Ag2ZnGeSe4 (I-4) by LDA => volume 23.3 Å³/atom
Ta3Co2Cu (P-3m1) by PBEsol => volume 14.0 Å³/atom
Hg2CdMgTe4 (No. 6) by PET-MAD-S 1.6 (machine-learned potential) => volume 35.0 Å³/atom
Sr2H3Br (P-3m1) by SOGGA => volume 17.2 Å³/atom
AgCuMnSiTe4 (I-4) by r2SCAN+rVV10 => volume 28.4 Å³/atom
SnGe3 (Pmn21) by HSE06 => volume 25.8 Å³/atom
Sr2Ba2SSe3 (No. 47) by PBEsol => volume 31.8 Å³/atom
ordered Sc0.5Al0.5N (No. 160), under 4 GPa by LDA => volume 11.8 Å³/atom
AuCuIn2 (No. 38) by HISS (remark: doubtful: it relaxed to a cell whose proportions differ from the given one's by over 8%) => volume 19.6 Å³/atom
ZnHgBeS3 (No. 44) by PET-OMAD-S (machine-learned potential) => volume 19.1 Å³/atom
Cs2SiCl5I (I4mm) by r2SCAN => volume 32.8 Å³/atom
CuCdO2 (No. 122) by PBEsol => volume 13.4 Å³/atom
Hf2N (No. 58) by PBEsol => volume 15.0 Å³/atom
Hg4S3Se (Pmn21) by Stillinger-Weber (force field) => volume 25.8 Å³/atom
Tl4As3Bi (No. 215) by PBEsol+D3(BJ) => volume 31.3 Å³/atom
ScAl2N3 (P3m1), at 8 GPa by PET-MAD-S 1.6+D3(BJ) (machine-learned potential) => volume 11.1 Å³/atom
V2Ni2PtPd (Pmm2), -1.5% biaxial strain in the (100) plane by CHGNet 0.3.0 (machine-learned potential) => volume 13.0 Å³/atom
PbHfSe3Te (No. 156), ε_biax = +0.8% in the (0001) plane by r2SCAN+rVV10 => volume 28.2 Å³/atom
GaInTe3 (No. 36), +4.5% [100] uniaxial strain by r2SCAN+D3(BJ) => volume 32.6 Å³/atom
TaNi5 (P-62m) by MACE-MPA-0 (machine-learned potential) => volume 11.9 Å³/atom
TaRb3TeSePo2 (No. 8) by r2SCAN => volume 43.6 Å³/atom
β-TeO3 by PET-OMAD-S (machine-learned potential) => volume 12.2 Å³/atom; vs experiment: volume 11.27 Å³/atom (diffraction)
Sc2Se3 (C2/m) by MACE-MPA-0+D3(BJ) (machine-learned potential) => volume 23.4 Å³/atom
GaHg2AgS4 (No. 121) by HSE06 => volume 23.8 Å³/atom